Computed values

Q: What does r²SCAN give for TaPd₅Au₂ (I4/mmm, #139)?
A: The unscreened Drude plasma frequency ħω_p is 3.85 eV, the minimum unscreened ħω_p over polarizations is 3.67 eV, the Q_LSP (−ε′/ε″) at 633 nm is 0.05, the solar absorptance at zero transmittance is 39 %, the daylight transmission at 10 nm thickness is 13 % and the width of the photon-energy range with hyperbolic dispersion is 0.00 eV.

Task: estimate the r²SCAN result for CrFeNi₂ (I-4m2, #119).
Answer: unscreened Drude plasma frequency ħω_p 4.12 eV, minimum unscreened ħω_p over polarizations 3.76 eV, lowest-energy plasmon 11.69 eV, Q_LSP (−ε′/ε″) at 633 nm 0.07, solar absorptance at zero transmittance 37 % and daylight transmission at 10 nm thickness 12 %

Task: estimate the r²SCAN result for CaMg₆Ga (Amm2, #38).
Answer: unscreened Drude plasma frequency ħω_p 4.72 eV, minimum unscreened ħω_p over polarizations 4.10 eV, lowest-energy plasmon 11.10 eV, Q_LSP (−ε′/ε″) at 633 nm 1.8, solar absorptance at zero transmittance 17 % and daylight transmission at 10 nm thickness 25 %

Q: What does r²SCAN give for La₅Ag₂Au₅ (C2/m, #12)?
A: The unscreened Drude plasma frequency ħω_p is 2.97 eV, the minimum unscreened ħω_p over polarizations is 2.27 eV, the lowest-energy plasmon is 11.51 eV, the Q_LSP (−ε′/ε″) at 633 nm is 0.71, the solar absorptance at zero transmittance is 37 % and the daylight transmission at 10 nm thickness is 39 %.

Task: estimate the r²SCAN result for YV₂Ge₂ (I4/mmm, #139).
Answer: unscreened Drude plasma frequency ħω_p 2.90 eV, minimum unscreened ħω_p over polarizations 1.33 eV, lowest-energy plasmon 17.07 eV, solar absorptance at zero transmittance 48 %, daylight transmission at 10 nm thickness 23 % and width of the photon-energy range with hyperbolic dispersion 0.07 eV

Q: What does r²SCAN give for Sc₃SiC (Pm-3m, #221)?
A: The unscreened Drude plasma frequency ħω_p is 3.15 eV, the lowest-energy plasmon is 0.67 eV, the interband transition threshold is 0.85 eV, the transparency window width above the plasmon energy is 0.18 eV, the solar absorptance at zero transmittance is 55 % and the daylight transmission at 10 nm thickness is 29 %.

Q: What does r²SCAN give for Ba₂CaAlSn₂ (Ibam, #72)?
A: The unscreened Drude plasma frequency ħω_p is 1.95 eV, the minimum unscreened ħω_p over polarizations is 1.22 eV, the lowest-energy plasmon is 10.44 eV, the solar absorptance at zero transmittance is 55 %, the daylight transmission at 10 nm thickness is 24 % and the width of the photon-energy range with hyperbolic dispersion is 0.00 eV.

Q: What does r²SCAN give for CuAu₄Zn₂Al (R-3m, #166)?
A: The unscreened Drude plasma frequency ħω_p is 8.72 eV, the minimum unscreened ħω_p over polarizations is 8.32 eV, the Q_LSP (−ε′/ε″) at 633 nm is 0.88, the solar absorptance at zero transmittance is 21 %, the daylight transmission at 10 nm thickness is 27 % and the width of the photon-energy range with hyperbolic dispersion is 0.00 eV.

Task: estimate the r²SCAN result for Sr₄Mg₃Al₅ (P6₃/mmc, #194).
Answer: unscreened Drude plasma frequency ħω_p 2.90 eV, minimum unscreened ħω_p over polarizations 2.28 eV, lowest-energy plasmon 11.20 eV, Q_LSP (−ε′/ε″) at 633 nm 0.48, solar absorptance at zero transmittance 34 % and daylight transmission at 10 nm thickness 25 %

Task: estimate the r²SCAN result for Sr3Ga2Ge4 (C2/m).
Answer: unscreened Drude plasma frequency ħω_p 3.20 eV, minimum unscreened ħω_p over polarizations 2.61 eV, lowest-energy plasmon 13.27 eV, solar absorptance at zero transmittance 58 %, daylight transmission at 10 nm thickness 32 % and width of the photon-energy range with hyperbolic dispersion 0.00 eV

Task: estimate the r²SCAN result for LaRhCuGa₂ (P4/nmm, #129).
Answer: unscreened Drude plasma frequency ħω_p 4.63 eV, minimum unscreened ħω_p over polarizations 3.24 eV, lowest-energy plasmon 13.23 eV, Q_LSP (−ε′/ε″) at 633 nm 0.52, solar absorptance at zero transmittance 35 % and daylight transmission at 10 nm thickness 31 %

Q: What does r²SCAN+rVV10 give for La8Bi3Te4Se (R-3m)?
A: The unscreened Drude plasma frequency ħω_p is 3.00 eV, the minimum unscreened ħω_p over polarizations is 2.94 eV, the lowest-energy plasmon is 1.31 eV, the transparency window width above the plasmon energy is 0.00 eV, the solar absorptance at zero transmittance is 61 % and the daylight transmission at 10 nm thickness is 54 %.

Q: What does r²SCAN give for Mg₈Pt₂Ge (C2/m, #12)?
A: The unscreened Drude plasma frequency ħω_p is 4.82 eV, the minimum unscreened ħω_p over polarizations is 4.33 eV, the lowest-energy plasmon is 12.94 eV, the Q_LSP (−ε′/ε″) at 633 nm is 0.44, the solar absorptance at zero transmittance is 33 % and the daylight transmission at 10 nm thickness is 22 %.

Q: What does r²SCAN give for La2RuRh3 (P63/mmc)?
A: The unscreened Drude plasma frequency ħω_p is 3.11 eV, the minimum unscreened ħω_p over polarizations is 2.25 eV, the lowest-energy plasmon is 10.51 eV, the solar absorptance at zero transmittance is 37 %, the daylight transmission at 10 nm thickness is 14 % and the width of the photon-energy range with hyperbolic dispersion is 0.00 eV.

Task: estimate the r²SCAN result for HfTi₅N₆ (C2/m, #12).
Answer: unscreened Drude plasma frequency ħω_p 6.63 eV, minimum unscreened ħω_p over polarizations 6.26 eV, lowest-energy plasmon 2.77 eV, transparency window width above the plasmon energy 0.00 eV, Q_LSP (−ε′/ε″) at 633 nm 4.0 and solar absorptance at zero transmittance 23 %

Experiment gives Pt (Fm-3m) a plasma energy of 5.15 eV (Drude fit by eye to infrared optical constants).
Q: What does r²SCAN give for Pt (I4/mmm)?
A: The unscreened Drude plasma frequency ħω_p is 10.21 eV, the minimum unscreened ħω_p over polarizations is 9.97 eV, the lowest-energy plasmon is 22.37 eV, the Q_LSP (−ε′/ε″) at 633 nm is 1.7, the solar absorptance at zero transmittance is 16 % and the daylight transmission at 10 nm thickness is 20 %.

Q: What does r²SCAN give for Hf₄NiP (P4/mcc, #124)?
A: The unscreened Drude plasma frequency ħω_p is 3.00 eV, the minimum unscreened ħω_p over polarizations is 2.59 eV, the lowest-energy plasmon is 19.16 eV, the Q_LSP (−ε′/ε″) at 633 nm is 0.01, the solar absorptance at zero transmittance is 41 % and the daylight transmission at 10 nm thickness is 25 %.

Task: estimate the r²SCAN result for NiPd₂Ga₈ (C2/m, #12).
Answer: unscreened Drude plasma frequency ħω_p 5.73 eV, minimum unscreened ħω_p over polarizations 5.35 eV, lowest-energy plasmon 14.72 eV, Q_LSP (−ε′/ε″) at 633 nm 0.55, solar absorptance at zero transmittance 29 % and daylight transmission at 10 nm thickness 17 %

Q: What does r²SCAN give for Y₃Au₇Ga₄ (C2/m, #12)?
A: The unscreened Drude plasma frequency ħω_p is 3.68 eV, the minimum unscreened ħω_p over polarizations is 2.91 eV, the lowest-energy plasmon is 12.44 eV, the Q_LSP (−ε′/ε″) at 633 nm is 0.29, the solar absorptance at zero transmittance is 38 % and the daylight transmission at 10 nm thickness is 26 %.

Task: estimate the r²SCAN result for Sr₂Mg₃In₄ (Cmce, #64).
Answer: unscreened Drude plasma frequency ħω_p 3.69 eV, minimum unscreened ħω_p over polarizations 2.74 eV, lowest-energy plasmon 10.85 eV, Q_LSP (−ε′/ε″) at 633 nm 0.78, solar absorptance at zero transmittance 30 % and daylight transmission at 10 nm thickness 27 %

Task: estimate the r²SCAN result for RhCuAgZn (F-43m, #216).
Answer: unscreened Drude plasma frequency ħω_p 5.57 eV, Q_LSP (−ε′/ε″) at 633 nm 0.30, solar absorptance at zero transmittance 39 %, daylight transmission at 10 nm thickness 31 % and mean imaginary part of the interband dielectric function from 800 to 2500 nm 26

Task: estimate the r²SCAN result for Zr₂Cu₃Ga (Fmmm, #69).
Answer: unscreened Drude plasma frequency ħω_p 4.29 eV, minimum unscreened ħω_p over polarizations 3.10 eV, lowest-energy plasmon 14.73 eV, Q_LSP (−ε′/ε″) at 633 nm 0.25, solar absorptance at zero transmittance 41 % and daylight transmission at 10 nm thickness 27 %

Task: estimate the r²SCAN result for LaAu₅Ge₂ (Immm, #71).
Answer: unscreened Drude plasma frequency ħω_p 4.56 eV, minimum unscreened ħω_p over polarizations 4.37 eV, lowest-energy plasmon 11.10 eV, Q_LSP (−ε′/ε″) at 633 nm 0.13, solar absorptance at zero transmittance 42 % and daylight transmission at 10 nm thickness 27 %

Task: estimate the r²SCAN result for Ca₃In₁₁ (Immm, #71).
Answer: unscreened Drude plasma frequency ħω_p 4.59 eV, minimum unscreened ħω_p over polarizations 4.34 eV, lowest-energy plasmon 11.18 eV, Q_LSP (−ε′/ε″) at 633 nm 0.38, solar absorptance at zero transmittance 29 % and daylight transmission at 10 nm thickness 14 %